## SrMg₂Sn₂ (space group I4/mmm, #139)
PET-MAD-S 1.6 (machine-learned potential) results
remark: without LO-TO splitting
highest-frequency Γ mode without LO–TO splitting: 301 cm-1

## CoNiGe₄ (space group R3̄m, #166), pressurized to 7.5 GPa
r2SCAN results
remark: without LO-TO splitting
highest-frequency Γ mode without LO–TO splitting: 273 cm-1

## CsTlO₂ (space group R3̄m, #166), (0001) plane strained biaxially by -2.25%, remaining dimensions unchanged
PBEsol results
remark: without LO-TO splitting
highest-frequency Γ mode without LO–TO splitting: 426 cm-1

## CdHgZn2Se4 (space group P-42m)
r2SCAN results
remark: without LO-TO splitting
highest-frequency Γ mode without LO–TO splitting: 198 cm-1

## PdNiGe (space group P4/nmm, #129), under uniaxial strain of +1.5% in the [110] direction
r2SCAN results
remark: without LO-TO splitting
highest-frequency Γ mode without LO–TO splitting: 293 cm-1

## ordered LiNbSe₁.₅S₀.₅ (space group P3m1, #156)
r2SCAN results
remark: without LO-TO splitting
highest-frequency Γ mode without LO–TO splitting: 416 cm-1

## spinel Ge₃N₄, pressurized to 2.5 GPa
PBEsol results
remark: without LO-TO splitting
highest-frequency Γ mode without LO–TO splitting: 840 cm-1
expt.: Ge3N4 (Fd-3m) at ambient pressure: highest zone-centre phonon 856 cm⁻¹ (powder, Raman spectroscopy)

## PtBiTe (space group Pmn2₁, #31), under uniaxial strain of +1.6% in the [001] direction
PBEsol results
remark: without LO-TO splitting
highest-frequency Γ mode without LO–TO splitting: 160 cm-1

## L21 ZrCu₂In
PET-OMAD-S (machine-learned potential) results
remark: without LO-TO splitting
highest-frequency Γ mode without LO–TO splitting: 190 cm-1

## Zr₃MnO (space group Pm3̄m, #221), uniaxially strained by -3% along [110], zero transverse strain
r2SCAN results
remark: without LO-TO splitting
highest-frequency Γ mode without LO–TO splitting: 562 cm-1

## HfNb2Te6 (space group P-31m)
rVV10 results
remark: without LO-TO splitting
highest-frequency Γ mode without LO–TO splitting: 218 cm-1

## SrAl₂O₄ (space group Ama2, #40)
PBEsol results
remark: without LO-TO splitting
highest-frequency Γ mode without LO–TO splitting: 903 cm-1